Crystal; Symmetry; experiment; Functional; Remark; Result
Rb6MnW2O12; C2/m, #12; -; r2SCAN+U; the magnetic order is undecided; "largest local moment 0.83 μ_B; μ_0M 0.00 T; magnetic energy difference ΔE = E_other − E_FM (lowest-energy other order) 0.0 meV per magnetic atom"
La2MgO2; I4/mmm, #139; -; r²SCAN; -; "largest local moment 0.28 μ_B; μ_0M 0.00 T; abs((N_↑ − N_↓)/(N_↑ + N_↓)) at E_F 0.00 %; magnetic energy difference ΔE = E_other − E_FM (lowest-energy other order) -10 meV per magnetic atom"
AgWO4; P-1, #2; -; r²SCAN; -; "largest local moment 0.40 μ_B; μ_0M 0.00 T; magnetic energy difference ΔE = E_other − E_FM (lowest-energy other order) -42 meV per magnetic atom"
Co4Ge3As; R3, #146; -; r²SCAN; the magnetic order is undecided; "largest local moment 0.33 μ_B; μ_0M 0.08 T; abs((N_↑ − N_↓)/(N_↑ + N_↓)) at E_F 29 %; magnetic energy difference ΔE = E_other − E_FM (lowest-energy other order) 3 meV per magnetic atom"
GeNb2Mo2S8; Imm2, #44; -; r2SCAN+rVV10; -; "largest local moment 0.29 μ_B; μ_0M 0.00 T; magnetic energy difference ΔE = E_other − E_FM (lowest-energy other order) -6 meV per magnetic atom"
Th8Co5Si9; Amm2, #38; -; r²SCAN; the magnetic order is undecided; "largest local moment 0.27 μ_B; μ_0M 0.00 T; abs((N_↑ − N_↓)/(N_↑ + N_↓)) at E_F 3 %; magnetic energy difference ΔE = E_other − E_FM (lowest-energy other order) -0.4 meV per magnetic atom"
MnFe3NiAl3; R-3m, #166; -; r²SCAN; -; "largest local moment 3.00 μ_B; μ_0M 0.68 T; abs((N_↑ − N_↓)/(N_↑ + N_↓)) at E_F 15 %; magnetic energy difference ΔE = E_other − E_FM (lowest-energy other order) -19 meV per magnetic atom"
Ti3Co4Cu; R-3m, #166; -; r²SCAN; -; "largest local moment 1.19 μ_B; μ_0M 0.00 T; abs((N_↑ − N_↓)/(N_↑ + N_↓)) at E_F 0.00 %; magnetic energy difference ΔE = E_other − E_FM (lowest-energy other order) -27 meV per magnetic atom"
Tl2Ba5Mn5(SO4)12; P2, #3; -; r2SCAN+U; the magnetic order is undecided; largest local moment 4.29 μ_B
Cs4Zr9N12; P-3m1, #164; -; r2SCAN+rVV10; the magnetic order is undecided; "largest local moment 0.03 μ_B; μ_0M 0.01 T; abs((N_↑ − N_↓)/(N_↑ + N_↓)) at E_F 2 %"
GdCu18In9Ga8O36; P-3m1, #164; -; r²SCAN; the magnetic order is undecided; largest local moment 6.82 μ_B
NaOsO3; P21/m, #11; NaOsO3 (perovskite, Pnma): ordered moment 1 μB (for Os); r²SCAN; -; "largest local moment 0.76 μ_B; μ_0M 0.00 T; magnetic energy difference ΔE = E_other − E_FM (lowest-energy other order) -97 meV per magnetic atom"
Cu3Ni2TaO6; C2/m, #12; -; r2SCAN+U; -; "largest local moment 1.68 μ_B; μ_0M 0.00 T; magnetic energy difference ΔE = E_other − E_FM (lowest-energy other order) -1 meV per magnetic atom"
Ta13S27; R3, #146; -; r2SCAN+rVV10; the magnetic order is undecided; "largest local moment 0.27 μ_B; μ_0M 0.00 T; abs((N_↑ − N_↓)/(N_↑ + N_↓)) at E_F 0.00 %; magnetic energy difference ΔE = E_other − E_FM (lowest-energy other order) -8 meV per magnetic atom"
Lu3V7SbSiO24; P1, #1; -; HSE; the magnetic order is undecided; "largest local moment 0.75 μ_B; μ_0M 0.14 T; magnetic energy difference ΔE = E_other − E_FM (lowest-energy other order) 0.0 meV per magnetic atom"
Pb2CrO4; P42/mbc, #135; -; r²SCAN; -; "largest local moment 1.89 μ_B; μ_0M 0.21 T; magnetic energy difference ΔE = E_other − E_FM (lowest-energy other order) 25 meV per magnetic atom"
LiTi5O8; C2/m, #12; -; r²SCAN; the magnetic order is undecided; "largest local moment 0.44 μ_B; μ_0M 0.10 T; abs((N_↑ − N_↓)/(N_↑ + N_↓)) at E_F 51 %"
Ti3Os2Cd2; I4/mmm, #139; -; r²SCAN; the magnetic order is undecided; "largest local moment 0.33 μ_B; μ_0M 0.00 T; abs((N_↑ − N_↓)/(N_↑ + N_↓)) at E_F 0.00 %; magnetic energy difference ΔE = E_other − E_FM (lowest-energy other order) -2 meV per magnetic atom"
Cu6Fe2SnS8; P-4m2, #115; -; r²SCAN; -; "largest local moment 3.15 μ_B; μ_0M 0.00 T; magnetic energy difference ΔE = E_other − E_FM (lowest-energy other order) -214 meV per magnetic atom"
Sc17Ti4Ta4C21; P-1; -; r²SCAN; the magnetic order is undecided; "largest local moment 0.04 μ_B; μ_0M 0.02 T; abs((N_↑ − N_↓)/(N_↑ + N_↓)) at E_F 75 %"
Cu3Zr8N12; R-3m, #166; -; r²SCAN; the magnetic order is undecided; "largest local moment 0.13 μ_B; μ_0M 0.03 T; abs((N_↑ − N_↓)/(N_↑ + N_↓)) at E_F 75 %; magnetic energy difference ΔE = E_other − E_FM (lowest-energy other order) 4 meV per magnetic atom"
ScVSi; P4/nmm, #129; -; r²SCAN; the magnetic order is undecided; "largest local moment 0.22 μ_B; μ_0M 0.14 T; abs((N_↑ − N_↓)/(N_↑ + N_↓)) at E_F 27 %; magnetic energy difference ΔE = E_other − E_FM (lowest-energy other order) 3 meV per magnetic atom"
TlCoRhO4; Pmmn, #59; -; r²SCAN; the magnetic order is undecided; "largest local moment 0.35 μ_B; μ_0M 0.00 T; abs((N_↑ − N_↓)/(N_↑ + N_↓)) at E_F 0.00 %; magnetic energy difference ΔE = E_other − E_FM (lowest-energy other order) -2 meV per magnetic atom"
CrSn6Ge6Te13; P1, #1; -; GGA-PBEsol; -; "largest local moment 3.49 μ_B; μ_0M 0.06 T; abs((N_↑ − N_↓)/(N_↑ + N_↓)) at E_F 100 %; magnetic energy difference ΔE = E_other − E_FM (lowest-energy other order) 21 meV per magnetic atom"